Simulation summary

NaLuTe2 (space group P3m1), P3m1 site ordering, fraction of unlike pairs = 38% | HISS | computed energy gap 0.0 eV
In2GaAlSb4 (space group Amm2), +1% isotropic strain within the (001) plane | r²SCAN | computed energy gap 0.2 eV
Ca3Nb2O8 (space group R-3m) | HSE06 | computed energy gap 5.8 eV
TaNO (space group C2/m), -1.6% biaxial strain in the (100) plane | HSE06 | computed energy gap 3.5 eV; vs experimental value: unstrained TaNO (C2/m): band gap = 2.03 eV (powder, optical)
CaO2 (space group I4/mmm) | HSE06 | computed energy gap 5.1 eV
WPd (space group P4/nmm) | HSE06 | computed energy gap 0.0 eV
HfPd2Se6 (space group C2/m), under biaxial strain of +2% in the (010) plane, other dimensions fixed | r²SCAN-L | computed energy gap 0.2 eV
Nb2Co3Cu (space group R-3m), under biaxial strain of +2% in the (10-10) plane, other dimensions fixed | WC | computed energy gap 0.0 eV
LaAu4In3 (space group P4/mmm) | LDA | computed energy gap 0.0 eV
V5Se2S2 (space group C2/m) | HSE06 | computed energy gap 0.0 eV
Tl2SiS3 (space group C2/m), same cell size and shape as Cs2SiS3 | HSE06 | computed energy gap 3.3 eV; vs experimental value: unstrained Tl2SiS3 (P-1): band gap = 2.6 eV
YGaSnSi (space group P4/mmm), under biaxial strain of +3% in the (110) plane, other dimensions fixed | HISS | computed energy gap 0.0 eV
B4SbAsP2 (space group Pm), +3% shear deformation between [010] and [001] | AM05 | computed energy gap 0.2 eV
BaCaCuZn4Ge3 (space group P-4m2) | HSE06 | computed energy gap 0.0 eV
LaScAl2O6 (space group Imm2) | GGA-PBEsol | computed energy gap 3.7 eV
LuBiH2O2S2 (space group Pm) | GGA-PBEsol | computed energy gap 2.1 eV
Rh2NiCuAl4 (space group Amm2), same cell size and shape as Co2NiCuAl4 | GGA-PBEsol | computed energy gap 0.0 eV
RbReO4 (space group I41/a), +3% isotropic strain within the (100) plane | evGW@r²SCAN | computed energy gap 8.5 eV
MgCd8 (space group I4/mmm) | HSE06 | computed energy gap 0.0 eV
Kr (space group Im-3m) | revPBE0 | computed energy gap 9.6 eV; vs experimental value: Kr (solid, Fm-3m): band gap = 11.61 eV
C4H6N2S2Ge (space group Pmmn) | HISS | computed energy gap 5.1 eV
Ag3Mn3VSe8 (space group R-3m) | PBEsol+SOC | computed energy gap 0.0 eV
Ca2Ta2O7 (space group Fd-3m) | HSE06 | computed energy gap 3.8 eV
NaYO2 (space group R-3m) | SCAN0 | computed energy gap 7.2 eV